DFT results

We ran GFN1-xTB (tight binding) on GeBi4Te7 (P-3m1) and found that its volume is 28.9 Å³ per atom.

When SiSn (#186) (-1% (0001) biaxial strain) is calculated with HSE06, the lowest optical phonon at the zone centre (negative if imaginary) is 38.13 cm⁻¹.

When MgSnBr6 (R-3) (+1.5% biaxial strain in the (0001) plane) is calculated with r2SCAN+D3(BJ), the lowest optical phonon at the zone centre (negative if imaginary) is 55.81 cm⁻¹, the mean electronic relative permittivity is 4.465 and the long-wavelength refractive index (mean over directions) is 2.113.

When BaRhAl4Si2 (#123) is calculated with PET-OMat-S (machine-learned potential), the bulk modulus is 83 GPa.

We ran r2SCAN+SOC on PdIn2 (#140) (remark: doubtful) and found that its density of states within about 0.2 eV of the Fermi level is 0.351 states/eV per atom.

Measurements on SrO (Fm-3m) find a smallest direct gap of 5.79 eV (NaCl structure, 2 K, at X). When rock-salt SrO (Fm-3m) is calculated with DD-r2SCANH, the calculated smallest direct gap is 6.204 eV.

When Sr2Cu2InSi (#99) is calculated with PBEsol, the volume is 23.2 Å³ per atom.

We ran PET-OMat-S (machine-learned potential) on Mg2Cd3Te5 (#119) (under uniaxial strain of +2.4% in the [100] direction, other dimensions fixed) and found that its energy relative to the unstrained cell is 3.562 meV/atom and its uniaxial stress, positive in tension is 1.303 GPa.

We ran r²SCAN on Ir2GaAl (#123) (at the lattice parameters of Co2GaAl) and found that its density of states within about 0.2 eV of the Fermi level is 0.205 states/eV per atom and its mean Fermi velocity is 4.260 10⁵ m/s.

We ran r²SCAN on Rb2CdZnF6 (#225) and found that its volume is 15.5 Å³ per atom.

When V5RuGe2 (P-4m2) is calculated with PET-OMAD-S (machine-learned potential), the shear modulus (Hill average) is 100.4 GPa, the Young's modulus (Hill average) is 256.8 GPa, the elastic constant C11 is 335.6 GPa, the elastic constant C12 is 126.0 GPa, the elastic constant C13 is 109.8 GPa and the elastic constant C33 is 384.0 GPa.

When Ni2Ga2Sn (#164) (-4.5% (0001) biaxial strain) is calculated with PBEsol, the volume is 14.4 Å³ per atom.

When W2IrRh (Cmmm) is calculated with HISS, the calculated band gap is 0.00 eV.

We ran PET-OMAD-S+D3(BJ) (machine-learned potential) on BeZn4SeTe4 (Imm2) (-0.75% biaxial strain in the (001) plane) and found that its energy relative to the unstrained cell is 0.670 meV/atom and its mean in-plane stress, positive in tension is -0.571 GPa.

When InB2As2Sb (#44) is calculated with HSE12s, the density of states within about 0.2 eV of the Fermi level is 0.195 states/eV per atom.

We ran r²SCAN on In4N3P (#6) and found that its density is 6.209 g/cm³, its mean distance to the nearest neighbour is 2.209 Å, its lattice constant a is 6.010 Å, its lattice constant b is 3.683 Å, its lattice constant c is 6.431 Å and its β of the conventional cell is 90.50 °.

When CaMg2NSb (P4/mmm) is calculated with rVV10, the calculated band gap is 0.00 eV.

When CuS (P63/mmc) is measured, the highest zone-centre phonon is 475 cm⁻¹ (film, Raman spectroscopy). When copper(II) sulphide (#186) (+2.4% (0001) biaxial strain) is calculated with r²SCAN (remark: without LO-TO splitting), the top optical phonon is 323 cm⁻¹.

We ran HISS on InGa2P2Bi (Cm) and found that its calculated band gap is 0.60 eV.

When VAlC2 (#156) is calculated with PBEsol+DMFT, the largest lasting moment of a d shell in the paramagnet is 0.078 μB, the largest instantaneous moment of a d shell is 1.681 μB and the mass enhancement of the quasiparticles is 1.094.

When V2Ga (I4/mmm) is calculated with HSE06, the elastic Debye temperature is 533.5 K.

We ran PBEsol on La2Ru3Mn (#166) and found that its density is 9.739 g/cm³, its mean distance to the nearest neighbour is 2.783 Å, its lattice constant a is 5.446 Å, its lattice constant c is 12.67 Å and its mean distance from the Mn site to its 6 nearest neighbours is 2.632 Å.

When NaAl2BiO6 (#146) is calculated with LDA, the energy of formation is -2.22 eV per atom.

When Cs2LiAlCl6 (#225) is calculated with PBEsol (remark: doubtful), the hole mass (harmonic mean over directions) is 1.349 m_e.

We ran r²SCAN on NbAl2 (#191) and found that its density is 5.026 g/cm³, its mean distance to the nearest neighbour is 2.656 Å, its lattice constant a is 4.460 Å, its lattice constant c is 2.817 Å and its mean distance from the Al site to its 3 nearest neighbours is 2.575 Å.

We ran SevenNet-l3i5 (machine-learned potential) on BaLaNi2P2 (#164) (at the lattice parameters of BaLaNi2As2) and found that its lowest optical phonon at the zone centre (negative if imaginary) is 57.58 cm⁻¹.

When Ba2Ta2O7 (#74) is calculated with r2SCAN+D3(BJ)-ATM, the calculated smallest direct gap is 3.707 eV.

When Hf3Sn (#221) is calculated with HISS (remark: doubtful), the density of states within about 0.2 eV of the Fermi level is 0.503 states/eV per atom.

When SrCaAuAg (#216) is calculated with r²SCAN, the resistivity at 300 K is 15.6 μΩ cm.

When RuCuNiAl3 (#156) is calculated with HSE06, the density of states within about 0.2 eV of the Fermi level is 0.407 states/eV per atom.

Experimentally, unstrained ZnS (F-43m) has a static permittivity of 8.9 (300 K, oscillator fit to infrared reflectivity). When wurtzite ZnS (P63mc) (+1.5% shear strain between [0001] and [1-100]) is calculated with r²SCAN, the static permittivity is 8.4.

When YbHgSn (#186) (+2% (0001) biaxial strain) is calculated with r²SCAN, the volume is 26.4 Å³ per atom.